{"formula": "BaMg2P2", "sg": "No. 164", "case": "(0001) in-plane biaxial strain of +0.75%", "xc": "WC", "average volume per atom [Å³/atom]": 24.9}
{"formula": "Mn3AlC", "sg": "No. 221", "case": "FM state", "xc": "DFT (PBE)", "average volume per atom [Å³/atom]": 11.0}
{"formula": "ordered Sn0.3Ge0.3Si0.4", "sg": "No. 44", "case": "uniaxial [010] strain of +1.5%", "xc": "GFN1-xTB (tight binding)", "average volume per atom [Å³/atom]": 25.7}
{"formula": "RbC8", "sg": "Fddd", "xc": "RPBE", "average volume per atom [Å³/atom]": 14.1}
{"formula": "MoAg", "sg": "No. 65", "case": "(100) in-plane biaxial strain of -1.6%", "xc": "DFT (PBE)", "average volume per atom [Å³/atom]": 16.3}
{"formula": "AuCuSnBi", "sg": "P2/m", "case": "-1.6% uniaxial strain along [010]", "xc": "DFT (PBE)", "average volume per atom [Å³/atom]": 22.8}
{"formula": "GaAl2As3", "sg": "No. 156", "case": "uniaxial [1-100] strain of +0.8%", "xc": "DFT-LDA", "average volume per atom [Å³/atom]": 22.5}
{"formula": "ordered PdGe0.25Si0.75", "sg": "No. 6", "xc": "DFT (PBE)", "average volume per atom [Å³/atom]": 15.4}
{"formula": "ordered Mg0.25Zn0.75O", "sg": "No. 121", "case": "(001) in-plane biaxial strain of -1.2%", "xc": "rigid-ion Morse (force field)", "average volume per atom [Å³/atom]": 11.7}
{"formula": "Ti3MoSi3Ge", "sg": "No. 6", "case": "(001) in-plane biaxial strain of +1.5%", "xc": "DFT (PBE)", "average volume per atom [Å³/atom]": 15.2}
{"formula": "YAlS3", "sg": "No. 167", "case": "pressurized to 2.5 GPa", "xc": "PW91", "average volume per atom [Å³/atom]": 19.1}
{"formula": "NiAg2Al3", "sg": "P4/mmm", "xc": "DFT (PBEsol)", "average volume per atom [Å³/atom]": 14.6}
{"formula": "ordered Sn0.25Si0.25Ge0.5", "sg": "No. 25", "case": "(010) in-plane biaxial strain of -3%", "xc": "GFN1-xTB (tight binding)", "average volume per atom [Å³/atom]": 25.0}
{"formula": "ordered Hf0.5Ti0.5S2", "sg": "No. 164", "case": "(0001) in-plane biaxial strain of +1%", "xc": "optB88-vdW", "average volume per atom [Å³/atom]": 21.2}
{"formula": "ordered In0.25Ga0.25Al0.5Sb", "sg": "No. 8", "xc": "DFT (PBEsol)", "average volume per atom [Å³/atom]": 30.4}
{"formula": "YRh3C", "sg": "No. 221", "case": "uniaxial [111] strain of +1.5%", "xc": "PET-OMAD-S (machine-learned potential)", "average volume per atom [Å³/atom]": 14.0}
{"formula": "33R-SiC", "case": "uniaxial [0001] strain of -0.8%", "experimental value": "unstrained SiC (P3m1): volume 10.34 Å³/atom (diffraction)", "xc": "PET-OMAD-S+D3(BJ) (machine-learned potential)", "average volume per atom [Å³/atom]": 10.1}
{"formula": "Au4Li", "sg": "No. 166", "case": "(0001) in-plane biaxial strain of -1%", "xc": "SevenNet-l3i5 (machine-learned potential)", "average volume per atom [Å³/atom]": 17.3}
{"formula": "LuInTa2O8", "sg": "No. 3", "case": "(001) in-plane biaxial strain of +3%", "xc": "DFT (r2SCAN)", "average volume per atom [Å³/atom]": 12.7}
{"formula": "Rb2AuCuO2", "sg": "No. 12", "xc": "DFT (PBE)", "average volume per atom [Å³/atom]": 27.3}
{"formula": "B2 AlPt", "sg": "No. 221", "xc": "DFT (PBEsol)", "average volume per atom [Å³/atom]": 14.3}
{"formula": "ordered GaTe0.5Se0.5", "sg": "No. 160", "case": "(0001) in-plane biaxial strain of +1%", "xc": "DFT-LDA", "average volume per atom [Å³/atom]": 26.4}
{"formula": "TiTaC2", "sg": "C2/m", "xc": "DFT (PBEsol)", "average volume per atom [Å³/atom]": 10.5}
{"formula": "TiSiC2", "sg": "P3m1", "case": "P3m1 order with 25% unlike pairs", "xc": "PET-OMat-S (machine-learned potential)", "average volume per atom [Å³/atom]": 11.9}
{"formula": "ordered Zr0.5Ti0.5SnS2Se2", "sg": "No. 156", "xc": "rev-vdW-DF2", "average volume per atom [Å³/atom]": 23.7}
{"formula": "wurtzite ZnO", "experimental value": "volume 11.90 Å³/atom (298 K, diffraction)", "xc": "revPBE+D3", "average volume per atom [Å³/atom]": 12.4}
{"formula": "ordered In0.125Al0.875P", "sg": "No. 160", "xc": "DFT (PBEsol)", "average volume per atom [Å³/atom]": 21.0}
{"formula": "KBaSnNbO6", "sg": "No. 216", "xc": "DFT (PBEsol)", "average volume per atom [Å³/atom]": 13.4}
{"formula": "LaRu2Si2", "sg": "No. 139", "xc": "PET-OMat-S (machine-learned potential)", "average volume per atom [Å³/atom]": 18.0}
{"formula": "In4GaNSb4", "sg": "No. 8", "xc": "MACE-MPA-0 (machine-learned potential)", "average volume per atom [Å³/atom]": 29.6}
{"formula": "W3Mo4", "sg": "R-3m", "xc": "DFT (PBEsol)", "average volume per atom [Å³/atom]": 15.9}
{"formula": "TaGe", "sg": "I-4m2", "xc": "LAK", "average volume per atom [Å³/atom]": 18.4}